{"compound": "IrMo", "space_group": "No. 166", "method": "DFT-PBEsol", "average volume per atom [Å^3/atom]": 14.6, "observed": "IrMo (Pmma): volume = 14.64 Å³/atom (diffraction)"}
{"compound": "hexagonal C40 TiSi₂", "system": "+1% [1-100] uniaxial strain", "method": "PET-OMat-S (machine-learned potential)", "average volume per atom [Å^3/atom]": 14.2, "observed": "unstrained TiSi2 (Fddd): volume = 14.14 Å³/atom (diffraction)"}
{"compound": "AgScSe₂", "space_group": "No. 166", "method": "LAK", "average volume per atom [Å^3/atom]": 23.4}
{"compound": "LuAsSb", "space_group": "No. 129", "method": "hybrid DFT (HSE06)", "average volume per atom [Å^3/atom]": 24.1}
{"compound": "VTaCu₆Te₈", "space_group": "No. 115", "system": "(110) in-plane biaxial strain of +3%", "method": "DFT (r2SCAN)", "average volume per atom [Å^3/atom]": 27.2}
{"compound": "Fe₂LaBaO₆", "space_group": "No. 123", "method": "PET-OMat-S (machine-learned potential)", "average volume per atom [Å^3/atom]": 12.6}
{"compound": "La₃SO₃", "space_group": "No. 148", "method": "SevenNet-l3i5 (machine-learned potential)", "average volume per atom [Å^3/atom]": 21.8}
{"compound": "TiCoCl₆", "space_group": "No. 148", "method": "hybrid DFT (HSE06)", "average volume per atom [Å^3/atom]": 22.4}
{"compound": "BaSrW2O8", "space_group": "I-4", "method": "PET-MAD-S 1.6 (machine-learned potential)", "average volume per atom [Å^3/atom]": 15.7}
{"compound": "BiIrSe", "space_group": "No. 198", "system": "-1.6% [111] uniaxial strain", "method": "DFT (r2SCAN)", "average volume per atom [Å^3/atom]": 21.2}
{"compound": "Hf₃B₄", "space_group": "No. 71", "system": "under 10 GPa", "method": "PET-OMat-S (machine-learned potential)", "average volume per atom [Å^3/atom]": 11.1}
{"compound": "InCdRbI₄Br₂", "space_group": "No. 5", "method": "DFT (r2SCAN)", "average volume per atom [Å^3/atom]": 42.6}